Calculated properties

PbCd4Se5 [Imm2], -1.5% uniaxial strain along [001] by HSE06 => cell length a 4.402 angstrom, lattice constant b 22.82 angstrom, lattice parameter c 6.146 angstrom, D$_{calc}$ 5.658 g/cm³, average nearest-neighbor distance 2.686 angstrom, minimum first-shell distance around Se 2.653 angstrom
C$_{20}$H$_{20}$F$_{6}$O$_{4}$PS$_{12}$ [P$\bar{1}$] by r2SCAN+D3(BJ) => cell length a 5.680 angstrom, lattice constant b 8.905 angstrom, lattice parameter c 15.88 angstrom, D$_{calc}$ 1.925 g/cm³, average nearest-neighbor distance 1.326 angstrom, minimum first-shell distance around P 1.615 angstrom; vs experimental value: a = 5.781, b = 9.22, c = 15.784 Å (single crystal, 293 K, single-crystal X-ray diffraction, on the paper's own axes)
beta-acetonitrile (C$_{2}$H$_{3}$N) by HSE06+D3 => cell length a 6.005 angstrom, lattice constant b 5.199 angstrom, lattice parameter c 7.741 angstrom, D$_{calc}$ 1.128 g/cm³, average nearest-neighbor distance 1.112 angstrom, minimum first-shell distance around N 1.155 angstrom; vs experimental value: a = 6.187, b = 5.282, c = 7.887 Å (206 K, diffraction, on the paper's own axes)
NiPS$_{3}$ [C2/m] by r2SCAN+rVV10 => cell length a 5.799 angstrom, lattice constant b 10.04 angstrom, lattice parameter c 6.622 angstrom, D$_{calc}$ 3.346 g/cm³, average nearest-neighbor distance 2.112 angstrom, lattice parameter β (conventional cell) 107.0 degrees; vs experimental value: a = 5.812 Å (on the paper's own axes)
KFeF6 [R-3] by PBEsol => cell length a 7.355 angstrom, lattice parameter c 7.101 angstrom, D$_{calc}$ 3.129 g/cm³, average nearest-neighbor distance 1.899 angstrom
Fe$_{3}$AlInSi$_{3}$ [P$\bar{1}$], biaxially strained by +1% in the (001) plane by HSE06 => cell length a 4.612 angstrom, lattice constant b 6.477 angstrom, lattice parameter c 7.602 angstrom, D$_{calc}$ 6.403 g/cm³, average nearest-neighbor distance 2.310 angstrom, minimum first-shell distance around Fe 2.220 angstrom
Ti6VCrMn8 [I4/mmm] by PBEsol => cell length a 4.101 angstrom, lattice parameter c 23.32 angstrom, D$_{calc}$ 7.025 g/cm³, average nearest-neighbor distance 2.494 angstrom
C$_{5}$H$_{5}$BrClN [Pca2$_{1}$] by r2SCAN+D3(BJ) => cell length a 14.12 angstrom, lattice constant b 4.374 angstrom, lattice parameter c 10.40 angstrom, D$_{calc}$ 2.011 g/cm³, average nearest-neighbor distance 1.224 angstrom, minimum first-shell distance around H 1.070 angstrom; vs experimental value: a = 14.274, b = 4.44, c = 10.581 Å (297 K, X-ray diffraction, on the paper's own axes)
ZrTiCu [P4/nmm] by r2SCAN => cell length a 3.079 angstrom, lattice parameter c 10.87 angstrom, D$_{calc}$ 6.530 g/cm³, average nearest-neighbor distance 2.726 angstrom
rock-salt BaS [Fm-3m], +0.8% biaxial strain in the (111) plane by PBEsol => cell length a 6.360 angstrom, D$_{calc}$ 4.374 g/cm³, average nearest-neighbor distance 3.180 angstrom, minimum first-shell distance around S 3.180 angstrom, first-shell S bond distance (max.) 3.180 angstrom, out-of-plane strain ε$_{⊥}$ for the (111) orientation -0.782 %; vs experimental value: unstrained BaS (NaCl type, Fm-3m): a = 6.388 Å (294 K); unstrained BaS (cubic, Fm-3m): density 4.3 g/cm³ (293 K)
LaYO$_{3}$ [Imma] by HSE06 => cell length a 5.996 angstrom, lattice constant b 8.675 angstrom, lattice parameter c 5.906 angstrom, D$_{calc}$ 5.963 g/cm³, average nearest-neighbor distance 2.256 angstrom, minimum first-shell distance around La 2.311 angstrom
Ca$_{2}$N$_{2}$Br [C2/c] by r2SCAN => cell length a 14.42 angstrom, lattice constant b 3.938 angstrom, lattice parameter c 6.540 angstrom, D$_{calc}$ 3.449 g/cm³, average nearest-neighbor distance 2.028 angstrom, lattice parameter β (conventional cell) 102.7 degrees
TiTe$_{3}$ [P2$_{1}$/m], uniaxial strain ε = +3% along [100] by r2SCAN+D3(BJ) => cell length a 6.062 angstrom, lattice constant b 3.737 angstrom, lattice parameter c 9.906 angstrom, D$_{calc}$ 6.459 g/cm³, average nearest-neighbor distance 2.809 angstrom, minimum first-shell distance around Te 2.802 angstrom
Fe2PtNi9 [P4/mmm] by PBEsol => cell length a 3.532 angstrom, lattice parameter c 10.55 angstrom, D$_{calc}$ 10.54 g/cm³, average nearest-neighbor distance 2.457 angstrom
Cd2Zn3S2Te3 [R3m] by HSE06 => cell length a 4.262 angstrom, lattice parameter c 52.49 angstrom, D$_{calc}$ 5.236 g/cm³, average nearest-neighbor distance 2.560 angstrom, minimum first-shell distance around Te 2.633 angstrom, first-shell Te bond distance (max.) 2.804 angstrom
CmO$_{2}$ [Fm$\bar{3}$m] by PBEsol => cell length a 5.352 angstrom, D$_{calc}$ 12.09 g/cm³, average nearest-neighbor distance 2.318 angstrom